Within PBEsol, Mg4IrNiIn2 (space group No. 187) is found to have a formation energy of -0.23 eV/atom.
LaAlS3 (space group No. 167) was studied in rSCAN, where its formation energy equals -1.82 eV/atom.
Within SevenNet-l3i5 (machine-learned potential), Ba3SrIr2O8 (space group No. 38) is found to have a formation energy of -1.87 eV/atom.
Within SCAN+rVV10, Ca2AgAu3Ge2S8 (space group P2) (remark: doubtful: it includes the strain energy of another functional's geometry) is found to have a formation energy of -0.80 eV/atom.
Within r²SCAN, Mn3IrSi (space group P213) (remark: doubtful) is found to have a formation energy of -0.45 eV/atom.
A free-standing 2D crystal of Fe2NiTe2 (space group No. 72) (1L nanosheet) was studied in r2SCAN+D3(BJ), where its formation energy equals 0.01 eV/atom.
In the lab, CaTiO3 (Pnma) shows a formation enthalpy of -1658.5 kJ/mol, or -3.4379 eV/atom (perovskite, 298 K). orthorhombic CaTiO3 (space group Pnma) was studied in LDA (remark: doubtful: it includes the strain energy of another functional's geometry), where its formation energy equals -3.52 eV/atom.
In the lab, La2Sb (I4/mmm) shows a formation enthalpy of -293.8 kJ/mol (300 K, direct-reaction isoperibol calorimetry). Within r2SCAN+D4+SOC, La2Sb (space group No. 62) (remark: doubtful: it includes the strain energy of another functional's geometry) is found to have a formation energy of -1.00 eV/atom.
Within PET-MAD-S 1.6 (machine-learned potential), Au2Ag6Sb (space group No. 71) is found to have a formation energy of 0.03 eV/atom.
SnSiO4 (space group Cc) was studied in PBEsol, where its formation energy equals -2.10 eV/atom.
Mg3Zr2TaZn3Sn3 (space group No. 2) was studied in r²SCAN, where its formation energy equals -0.18 eV/atom.
Within LDA, ZrPtNiPd3 (space group No. 160) is found to have a formation energy of -0.47 eV/atom.
Within PBEsol, HfNiSi2 (space group No. 129) is found to have a formation energy of -0.71 eV/atom.
Within PBEsol, ZrTi5 (space group No. 189) is found to have a formation energy of 0.02 eV/atom.
Within PBEsol, Mg4La4Zn3CdIn4 (space group No. 215) is found to have a formation energy of -0.38 eV/atom.
Within HSE06, Ti2Ni2GeSi (space group Pmc21) (remark: doubtful: it includes the strain energy of another functional's geometry) is found to have a formation energy of -0.81 eV/atom.